Simulation summary

TPSS gives a neutral Al vacancy (next to 12 Al) in AgAl3 (P4/mmm) (under -1% of biaxial strain in the (001) plane, 32-atom cell, Ag-rich) (remark: doubtful: it includes the strain energy of another functional's geometry) a formation enthalpy of 1.1 eV.
LDA gives the (0001) surface plane of trigonal Au$_{3}$Mg$_{2}$ (P-3m1) (film 11.2 angstroms in thickness) a WF of 3.9 eV.
LAK gives LiGdAg2 (P4/mmm) a total magnetic moment per atom of 2.1 μ_B/atom.
r2SCAN predicts that hexagonal LaCu$_{3}$Pt$_{2}$ (P6/mmm) has a D(E) averaged from about 0.4 eV below to about 0.4 eV above E$_{F}$ of 0.318 states/eV per atom and an energy of mixing ΔE$_{mix}$ (reference states: LaCu$_{5}$ and LaPt$_{5}$, both in space group P6/mmm) of -157.2 meV atom⁻¹.
SCAN gives Al incorporated on the Ge sublattice ($\mathrm{Al_{Ge}}$) in a sheet of GeTiO$_{3}$ (1 in every 6 substituted) (remark: doubtful: it includes the strain energy of another functional's geometry) a ΔE$_{sub}$ of -2.4 eV.
PBE predicts that Si incorporated on the Ga sublattice ($\mathrm{Si_{Ga}}$) in spinel cadmium gallate (Fd-3m) (1 in every 8 substituted) has a lattice parameter a of 8.734 angstrom, an average of the 6 shortest interatomic distances from the doping site of 1.851 angstrom and a volumetric strain based on volume per atom of -0.652 %.
revPBE predicts that the (11-20) surface plane of rhombohedral ordered PbS$_{0.5}$Se$_{0.5}$ (R-3m) (film 4.2 angstroms in thickness) (remark: doubtful: it includes the strain energy of another functional's geometry) has a specific surface energy of 0.1 J m-2.
PBEsol gives the (001) surface of MnP-type NiSi (Pnma) (11.2 Å film) a calculated electronic band gap of 0.0 eV. In the lab, bulk NiSi (Pnma) shows a band gap of 0 eV (a metal, no gap).
optB88-vdW gives FeCoNi (P3m1) a D(E) averaged from about 0.4 eV below to about 0.4 eV above E$_{F}$ of 1.304 states/eV per atom, a DOS spin polarization near E$_{F}$ of -40.72 % and a largest atomic spin magnetic moment of 2.270 Bohr magnetons.
PBEsol gives the (110) surface of NbVO4 (I41md) (7.0 Å film) a specific surface energy of 1.0 J m-2.
PBEsol gives rhombohedral PbCdSSe (R3m) a mean atomic volume of 28 Å³/atom.
r2SCAN predicts that the (10-10) surface plane of trigonal VMoN$_{2}$ (P-3m1) (film 9.7 angstroms in thickness) has a WF of 4.3 eV.
PBEsol predicts that inverse perovskite Sc$_{3}$InC has a D(E) averaged from about 0.4 eV below to about 0.4 eV above E$_{F}$ of 0.312 states/eV per atom.
PET-OMat-S (machine-learned potential) gives the (001) surface of LaMnSi2 (Cmcm) (4.0 Å film) a specific surface energy of 1.3 J m-2.
PBE predicts that the (11-20) surface plane of rhombohedral TaSiC$_{2}$ (R3m) (film 6.4 angstroms in thickness) (remark: doubtful: it includes the strain energy of another functional's geometry) has a specific surface energy of 1.9 J m-2.
PBEsol predicts that an ultrathin sheet of ordered W$_{0.5}$Mo$_{0.5}$Te$_{2}$ has an electron affinity (EA) of 3.8 eV.
r2SCAN predicts that the (010) surface plane of monoclinic Ga$_{3}$AlPAs$_{3}$ (Cm) (film 6.0 angstroms in thickness) has an IP of 5.5 eV.
PBE gives Cd8Te3Se5 (Cm) an average distance from Te to its 4 nearest neighbors of 2.843 angstrom and an average distance from Se to its 4 nearest neighbors of 2.700 angstrom.
PBE predicts that cubic CeSn$_{3}$ (Pm-3m) has a mean atomic volume of 26 Å³/atom. In experiments on CeSn3 (Pm-3m), the volume is 26.14 Å³/atom (diffraction).
PBEsol predicts that the (100) surface plane of tetragonal tungsten digermanide (I4/mmm) (film 8.3 angstroms in thickness) has a specific surface energy of 2.2 J m-2.
PBEsol gives hexagonal sodium bismuthide (P6$_{3}$/mmc) a ΔE$_{f}$ of -0.4 eV/atom. When Na3Bi (P63/mmc) is measured, the formation enthalpy is -190.5 kJ/mol.
PBEsol gives tetragonal SrZrO3 (I4/mcm) a mass density of 5.481 g/cc, a mean distance to the closest neighbouring atom of 2.187 angstrom, a lattice parameter a of 5.744 angstrom, a c of 8.332 angstrom and an average distance from Zr to its 6 nearest neighbors of 2.087 angstrom. Measurements on it find a density of 5.3 g/cm³ (tetragonal perovskite, 1173 K, theoretical density) and a = 5.85, c = 8.295 Å (tetragonal, high-temperature form, above 900 C).
r2SCAN predicts that a neutral Si vacancy defect ($\mathrm{Vac_{Si}}$) (site 1 of 3) in monoclinic ordered Si$_{2.5}$Ge$_{1.5}$C (C2) (30 atoms per supercell) (remark: doubtful: the moment doesn't fit the electron count, so bands are partly filled on this k-mesh) has a total spin magnetic moment of the cell of 1.199 Bohr magnetons and a largest atomic spin magnetic moment of 0.235 Bohr magnetons.
LDA gives the (110) surface plane of rock salt tin(II) telluride (film 9.1 angstroms in thickness) a calculated E$_{g}$ (direct) of 0.554 eV. Measurements on bulk SnTe (NaCl type, Fm-3m) find a band gap of 0.3 eV.